hybrid DFT (HSE06) predicts that Al7P6Sb (space group Cm) (+1.5% uniaxial strain along [010], other dimensions held) has a calculated smallest direct gap of 1.336 eV.

DFT-PBEsol gives Al$_2$CoFe$_4$ (space group R$\bar{3}$m) (at a pressure of 6 GPa) a volume of 10.9 Å³/atom.

DFT (LDA) predicts that rock-salt SnTe has a volume of 30.5 Å³/atom. When it is measured, the volume is 31.11 Å³/atom (diffraction).

vdW-DF-cx predicts that La$_2$MgSiO$_6$ (space group R$\bar{3}$) has a hole mass (harmonic mean over directions) of 1.826 m_e.

DFT-PBEsol predicts that GeC (space group R3m) has a volume of 11.9 Å³/atom.

hybrid DFT (HSE06) predicts that Hg$_3$MgSeSTe$_2$ (space group Cm) has a density of 6.752 g/cm³, a mean distance to the nearest neighbour of 2.638 Å, a lattice constant b of 4.436 Å, a lattice constant c of 7.639 Å, a β of the conventional cell of 100.7 ° and a mean distance from the Hg site to its 4 nearest neighbours of 2.745 Å.

DFT (r2SCAN) gives ZrCu2Sn (space group P63/mmc) a density of states within about 0.2 eV of the Fermi level of 0.206 states/eV per atom.

DFT (r2SCAN) gives CuMn$_4$Hf$_5$ (space group P4/mmm) (+2.4% axial strain in the [110] direction) a density of states within about 0.2 eV of the Fermi level of 0.856 states/eV per atom, a spin polarisation near the Fermi level of -45.27 % and a largest spin moment on one atom of 1.454 μB.

r2SCAN0 gives beta-Y$_2$Si$_2$O$_7$ (space group C2/m) (at a pressure of 3 GPa) a calculated band gap of 7.73 eV.

hybrid DFT (HSE06) predicts that Ga$_3$B$_2$As$_5$ (space group Imm2) has a volume of 18.7 Å³/atom.

DFT (r2SCAN) predicts that VAu3 (space group Pm-3m) has a bulk modulus of 131 GPa.

DFT (r2SCAN) predicts that GaAsO$_4$ (space group C222$_1$) has an elastic Debye temperature of 310.5 K.

DFT (LDA) predicts that MoTa$_5$Si$_2$ (space group P$\bar{4}$m2) has a density of states within about 0.2 eV of the Fermi level of 0.872 states/eV per atom.

hybrid DFT (HSE06) predicts that Pt$_2$Mo (space group Immm) (ε$_{biax}$ = -2% in the (010) plane) has a calculated band gap of 0.00 eV.

r2SCAN+D3(BJ) gives SbAs$_5$S$_3$Se$_6$ (space group Cm) a lattice constant a of 6.659 Å, a lattice constant b of 11.23 Å, a lattice constant c of 9.674 Å, a density of 5.027 g/cm³, a mean distance to the nearest neighbour of 2.462 Å and a β of the conventional cell of 103.1 °.

PBEsol+DMFT predicts that VScSb (space group I4/mmm) has a largest lasting moment of a d shell in the paramagnet of 0.620 μB, a largest instantaneous moment of a d shell of 2.034 μB and a mass enhancement of the quasiparticles of 1.448.

WC predicts that CeSn (space group P63/mmc) (remark: doubtful: it includes the strain energy of another functional's geometry) has an energy relative to the I41/amd structure of 315.7 meV/atom.

MS-B86bl predicts that WPd2Pt (space group I4/mmm) (remark: doubtful: it includes the strain energy of another functional's geometry) has a formation energy of -0.16 eV/atom.

hybrid DFT (HSE06) predicts that GaLiK$_2$F$_6$ (space group Fm$\bar{3}$m) (at a pressure of 10 GPa) has a volume of 11.2 Å³/atom.

WC gives NiPt (space group R$\bar{3}$m) (treated as non-magnetic) a density of states within about 0.4 eV of the Fermi level of 1.924 states/eV per atom.

HSEsol predicts that HfZr2TiN4 (space group Pmmm) has a calculated band gap of 0.00 eV.

SevenNet-0+D3(BJ) (machine-learned potential) gives Hf2SnSiO8 (space group Imm2) a formation energy of -2.85 eV/atom.

DFT (r2SCAN) gives Tl$_2$KCsSe$_4$ (space group I4) a formation energy of -0.80 eV/atom.

M06-SX gives Pt$_3$SnTe$_8$ (space group P$\bar{3}$m1) a calculated band gap of 0.00 eV.

DFT-PBEsol predicts that Ag$_2$RhSrF$_8$ (space group I$\bar{4}$m2) has a net magnetic moment of 0.08 μB/atom.

r2SCAN-L predicts that RuSr$_3$S$_6$ (space group R$\bar{3}$c) has a density of states within about 0.4 eV of the Fermi level of 0.741 states/eV per atom.

DFT (r2SCAN) gives AlTi$_4$CN$_2$ (space group P$\bar{6}$m2) a density of states within about 0.2 eV of the Fermi level of 0.398 states/eV per atom.

MACE-MPA-0 (machine-learned potential) predicts that Sr$_5$Te$_4$Se (space group C2/m) has a lowest optical phonon at the zone centre (negative if imaginary) of 55.05 cm⁻¹.

r2SCAN+D3(BJ) predicts that C$_7$H$_3$F$_2$N (space group P2$_1$/m) (at a pressure of 4 GPa) has a calculated band gap of 3.27 eV.

DFT (r2SCAN) gives GaCo$_2$Ge (space group Fm$\bar{3}$m) (in the unit cell of Co$_2$AlGe) a mean distance to the nearest neighbour of 2.461 Å and a mean distance from the Ga site to its 8 nearest neighbours of 2.461 Å.

DFT-PBEsol predicts that Pd$_6$MnCr (space group P4/mmm) has a calculated band gap of 0.00 eV.

WC predicts that TiZr$_3$O$_8$ (space group Cmmm) (remark: doubtful: it includes the strain energy of another functional's geometry) has a formation energy of -3.37 eV/atom.